Computed values

Q: What does r2SCAN give for HfAuIn (F-43m)?
A: The crystallographic density D$_{x}$ is 12.31 g/cm3, the energy above the convex hull of competing phases is -56 meV per atom and the E$_{coh}$ is 4.59 eV atom⁻¹.

Q: What does PBEsol ΔSCF, scaled to measurement give for NaLiCa2Lu2Si2O8F4 (P21)?
A: The est. first 4f-to-5d transition energy of Ce(III) in absorption is 3.78 eV.